We ran r2SCAN+U on monoclinic nickel ultraphosphate [P21/c] and found that its V/N is 13.0 A^3/atom. When it is measured, the volume is 12.85 Å³/atom (299 K, diffraction).

We ran r²SCAN on BaSb3O6 [R-3] (remark: the magnetic order is undecided) and found that its maximum local magnetic moment is 0.12 μ_B, its μ_0M_s is 0.07 T, its Fermi-level spin polarization magnitude is 80 % and its energy gain of the FM state over the most stable alternative spin configuration is 3 meV per magnetic atom.

When tetragonal Nb3Au2 [I4/mmm] is calculated with isotropic Eliashberg theory in r2SCAN, the r2SCAN superconducting transition temperature from isotropic Eliashberg theory is 1.1 K.

When CaZn2F6 [P-31m] is calculated with r2SCAN+rVV10, the V/N is 12.8 A^3/atom.

We ran r²SCAN on tetragonal lutetium arsenate [I41/amd] and found that its r2SCAN Boltzmann-transport lattice thermal conductivity κ_l along the best-conducting direction at room temperature is 12.43 W/mK.

We ran r²SCAN on tungsten aluminum boride MAB phase and found that its total magnetic moment per atom is 0.00 μB/atom.

When WNi8 [I4/mmm] is calculated with r2SCAN+rVV10, the maximum local magnetic moment is 0.32 μ_B, the μ_0M_s is 0.19 T, the Fermi-level spin polarization magnitude is 53 % and the energy gain of the FM state over the most stable alternative spin configuration is 7 meV per magnetic atom.

When cubic Mn6Ni16As7 [Fm-3m] is calculated with r²SCAN, the rigidity modulus is 75 GPa and the modulus of elasticity is 196 GPa.

When the (101) surface of RaP8 [P-1] is calculated with r²SCAN, the surface energy per unit area is 0.52 J/m2.

We ran AMSET (on r2SCAN's bands) on monoclinic NaSbP2S6 [P21] and found that its electron mobility in the photodiode is 1.7 cm2/V·s and its photodiode hole mobility μ_h is 3.0 cm2/V·s.

When SbAs2S4 [P1] is calculated with r2SCAN+rVV10, the rigidity modulus is 8 GPa and the modulus of elasticity is 20 GPa.

We ran r²SCAN on tetragonal LaMnFeSi2 [I-4m2] and found that its formation energy from the elements is -0.55 eV/atom.